{"compound": "monoclinic ordered Si₁.₅Ge₁.₅N₄", "space_group": "Pm", "system": "+2.4% (001) biaxial strain, out-of-plane dimension fixed", "method": "DFT-PBE", "electron effective mass [electron masses]": 0.34}
{"compound": "alpha-zirconium", "space_group": "P6₃/mmc", "system": "biaxial ε_∥ = -3.6%, (0001) plane", "lab value": "unstrained Zr (P63/mmc): volume 23.28 Å³/atom (diffraction)", "method": "DFT (LDA)", "volume [Å³ per atom]": 21}
{"compound": "rhombohedral ClCuSbSc", "space_group": "R3m", "method": "r2SCAN+D3(BJ)-ATM", "remark": "doubtful", "density of states within about 0.2 eV of the Fermi level [states/eV per atom]": 0.259}
{"compound": "alpha-silicon nitride", "system": "biaxial ε_∥ = +3%, (112̄0) plane", "method": "DFT-PBEsol", "hole mass (harmonic mean over directions) [m_e]": 1.519, "energy relative to the unstrained cell [meV/atom]": 26.12, "mean in-plane stress, positive in tension [GPa]": 12.99}
{"compound": "cubic GaPt₇", "space_group": "Fm3̄m", "method": "AM05", "density of states within about 0.2 eV of the Fermi level [states/eV per atom]": 1.122}
{"compound": "trigonal ordered MoSe₁.₅Te₀.₅", "space_group": "P3m1", "system": "biaxial ε_∥ = -0.5%, (0001) plane", "method": "PBE+D3(BJ)", "remark": "doubtful", "mean electronic relative permittivity": 15.65, "long-wavelength refractive index (mean over directions)": 3.956}
{"compound": "tetragonal CsKMgTe₂", "space_group": "P4̄m2", "method": "DFT-r2SCAN", "elastic constant C13 [GPa]": 15.00, "elastic constant C33 [GPa]": 38.10, "elastic constant C44 [GPa]": 5.01, "Poisson's ratio (Hill average)": 0.351, "longitudinal speed of sound in a polycrystal [km/s]": 2.879, "transverse speed of sound in a polycrystal [km/s]": 1.381}
{"compound": "Li2Cd2NAs", "space_group": "R3m", "method": "DFT-PBE", "density of states within about 0.2 eV of the Fermi level [states/eV per atom]": 0.100}
{"compound": "orthorhombic N₂OTi₂", "space_group": "Cmc2₁", "method": "DFT-PBE", "electron effective mass [electron masses]": 0.93}
{"compound": "trigonal BaO₉Sr₂Zr₃", "space_group": "P3̄m1", "method": "rigid-ion Morse (force field)", "lowest optical phonon at the zone centre (negative if imaginary) [cm⁻¹]": 31.03}
{"compound": "ordered WS₀.₅Se₁.₅", "system": "isolated sheet, in-plane uniaxial ε = +3%, ⊥ shortest lattice translation", "method": "GFN1-xTB (tight binding)", "electron effective mass [electron masses]": 0.43}
{"compound": "tetragonal Be₁₂Mn", "space_group": "I4/mmm", "system": "in the Be₁₂Ti lattice", "method": "DFT-PBE", "magnetic moment [μB per atom]": 0.1}
{"compound": "trigonal zirconium(IV) sulfide", "space_group": "P3̄m1", "method": "vdW-DF-cx", "elastic constant C33 [GPa]": 45.28, "elastic constant C44 [GPa]": 14.87}
{"compound": "monoclinic AlN₄Y₃", "space_group": "Cm", "method": "MACE-MPA-0 (machine-learned potential)", "volume [Å³ per atom]": 16}
{"compound": "monoclinic AlIn₂N₆Sc₃", "space_group": "C2/m", "method": "DFT (LDA)", "formation energy [eV per atom]": -1.3}
{"compound": "MoPtS4", "space_group": "P2/m", "method": "rev-vdW-DF2", "formation energy [eV per atom]": -0.5}